First-principles data

PbSi2CGe2 [Imm2, orthorhombic] was studied in GGA-PBEsol, where its calculated density equals 5.569 g/cm3, its mean NN distance equals 2.222 Å, its unit-cell parameter a equals 3.111 Å, its lattice parameter b equals 3.783 Å, its lattice constant c equals 21.31 Å and its average distance from the Pb site to its 2 nearest neighbors equals 2.440 Å.
Al4AsP3 [P-43m, cubic] (on the lattice of Ga4AsP3) was studied in PBE0@PBE, where its calculated lowest direct bandgap equals 2.608 eV.
As measured, GeS2 (amorphous) has a bulk modulus of 13.5 GPa. germanium disulfide-II was studied in LDA, where its bulk elastic modulus equals 28 GPa.
MgGa5P4 [R3m, rhombohedral] was studied in SevenNet-0 (machine-learned potential) (remark: without LO-TO splitting), where its highest Γ-point phonon frequency equals 332 cm⁻¹.
ZrPtS2Se2 [Pm, monoclinic] was studied in r2SCAN+D3(BJ) (remark: doubtful), where its harmonic mean of the directional hole effective masses equals 0.622 mₑ.
Within LDA, a sheet of HfSnSe4 (-1% uniaxial strain along a shortest lattice vector) is found to have an E_vac − EF of 6.07 eV.
Pb3Ti2SiO9 [P4/mmm, tetragonal] (at 5 GPa) was studied in PET-OMat-S (machine-learned potential), where its cell volume per atom equals 11.6 A^3/atom.
Within GGA-PBEsol, brannerite-type manganese metavanadate [C2/m, monoclinic] (-3% biaxial strain in the (010) plane) is found to have a largest single-site spin moment (m_max) of 4.047 μB, an E_strain of 11.15 meV/atom and an avg. in-plane stress (+ = tension) of -5.701 GPa.
As measured, Pd (Fm-3m) has a shear modulus of 46.15 GPa (cubic, 298 K), a Young's modulus of 112 GPa (in tension), a C11 of 227.1 GPa (single crystal, 300 K) and a C12 of 176.04 GPa (fcc, single crystal, 300 K, adiabatic). Pd (palladium) was studied in GGA-PBEsol, where its N(E) within ~0.2 eV of EF equals 2.122 states/eV per atom, its average band velocity magnitude at EF equals 2.970 10⁵ m/s, its polycrystalline shear modulus in the Voigt-Reuss-Hill approximation equals 53.89 GPa, its E_VRH equals 148.7 GPa, its stiffness matrix element C11 equals 247.0 GPa and its stiffness matrix element C12 equals 184.7 GPa.
zinc metasilicate ilmenite was studied in mBJ, where its calculated lowest direct bandgap equals 5.755 eV.
In experiments on NiAl (Pm-3m), the shear modulus is 70 GPa (single crystal, aggregate average of measured single-crystal constants), the Young's modulus is 206 GPa (B2) and the Poisson's ratio is 0.313 (polycrystal, 295 K). B2 NiAl [Pm-3m] was studied in GGA-PBE, where its N(E) within ~0.2 eV of EF equals 0.425 states/eV per atom, its average band velocity magnitude at EF equals 7.260 10⁵ m/s, its polycrystalline shear modulus in the Voigt-Reuss-Hill approximation equals 71.82 GPa, its E_VRH equals 187.3 GPa, its energy per atom referenced to the CuPt-type structure equals -241.5 meV/atom and its Poisson's ratio (Voigt–Reuss–Hill average) equals 0.304.
Within GGA-PBEsol, Ta5TiC3Si3 [Cm, monoclinic] (-0.75% biaxial strain in the (001) plane) is found to have a cell volume per atom of 13.5 A^3/atom.
beta-lithium phosphate (+1.5% biaxial strain in the (100) plane) was studied in GGA-PBE, where its d_max from P to its first coordination shell equals 1.564 Å and its strain perpendicular to the (100) plane equals -1.035 %.
Within GGA-PBE, tetragonal strontium zirconate [I4/mcm, tetragonal] (remark: without LO-TO splitting) is found to have a highest Γ-point phonon frequency of 776 cm⁻¹.
An ultrathin sheet of CdI2 (cadmium iodide) (-3% biaxial strain in its plane) was studied in GGA-PBEsol, where its mean NN distance equals 2.950 Å, its thickness t measured between outermost atomic centres equals 3.531 Å, its shortest bond length from Cd to its first coordination sphere equals 2.950 Å and its d_max from Cd to its first coordination shell equals 2.950 Å.
Within GGA-PBE, MnSe [R-3m] (-1% biaxial strain in the (0001) plane) is found to have a strain perpendicular to the (0001) plane of 0.913 %.
ZrHfGeN [R3m, rhombohedral] was studied in GGA-PBEsol, where its unit-cell parameter a equals 3.242 Å, its lattice constant c equals 20.18 Å, its calculated density equals 9.665 g/cm3, its mean NN distance equals 2.376 Å, its shortest bond length from N to its first coordination sphere equals 2.202 Å and its d_max from N to its first coordination shell equals 2.275 Å.
Within LDA, SrFePbBi [I4/mmm] (remark: not the ground state) is found to have a calculated electronic band gap of 0.00 eV.
Within GGA-PBE, AuGaS2 [C2/m] is found to have an average distance from the Ga site to its 6 nearest neighbors of 2.544 Å.
Zn2SnGeO6 [R3, rhombohedral] was studied in SevenNet-l3i5 (machine-learned potential), where its bulk elastic modulus equals 179 GPa.
Within LDA, In4Sb3P [P-43m] is found to have a softest optical mode frequency at q = 0 (negative if unstable) of 41.48 cm⁻¹.
Within GGA-PBE, HfTaNb2N4 [C2/m, monoclinic] (-2% uniaxial strain along [100]) is found to have a d_max from N to its first coordination shell of 2.382 Å and an avg. transverse strain εT of 0.708 %.
Within CHGNet 0.3.0 (machine-learned potential), GaAlP2 [R3m, rhombohedral] (-3.6% biaxial strain in the (0001) plane) is found to have an E_strain of 14.94 meV/atom and an avg. in-plane stress (+ = tension) of -3.393 GPa.
ZrMo2O8 [P-3m1] (+1.5% biaxial strain in the (0001) plane, other dimensions held) was studied in PBE+D3(BJ), where its mean NN distance equals 1.796 Å, its shortest bond length from Zr to its first coordination sphere equals 2.098 Å and its d_max from Zr to its first coordination shell equals 2.098 Å.
TiWAl10 [P312, trigonal] was studied in rSCAN, where its largest single-site spin moment (m_max) equals 0.772 μB.
Within PET-OMat-S (machine-learned potential), YbScSb4 [Amm2, orthorhombic] (remark: without LO-TO splitting) is found to have a highest Γ-point phonon frequency of 163 cm⁻¹.
Within Stillinger-Weber (force field), Hg4S3Te [I-42m] is found to have a cell volume per atom of 27.0 A^3/atom.
Within GGA-PBE, Ir5Sn7 [I4mm, tetragonal] (-1.5% biaxial strain in the (001) plane) (remark: doubtful) is found to have a N(E) within ~0.4 eV of EF of 0.352 states/eV per atom.
Cu2PtNi [Cmmm, orthorhombic] was studied in GGA-PBE, where its average band velocity magnitude at EF equals 2.702 10⁵ m/s, its largest single-site spin moment (m_max) equals 0.250 μB, its direction-averaged ωp equals 5.558 eV and its ⟨ρλ⟩ (orientational average) equals 7.232 10⁻¹⁶ Ω m².
Within AM05, NaInRe2O8 [I-4, tetragonal] is found to have a harmonic mean of the directional hole effective masses of 1.781 mₑ.
In the lab, Si3N4 (P63/m) shows a volume of 10.39 Å³/atom (200 K, diffraction). Within LDA, β-silicon nitride (started as P63/m) is found to have a cell volume per atom of 10.4 A^3/atom.
TaVS5 [Pm, monoclinic] was studied in PET-MAD-S 1.6 (machine-learned potential), where its cell volume per atom equals 20.9 A^3/atom.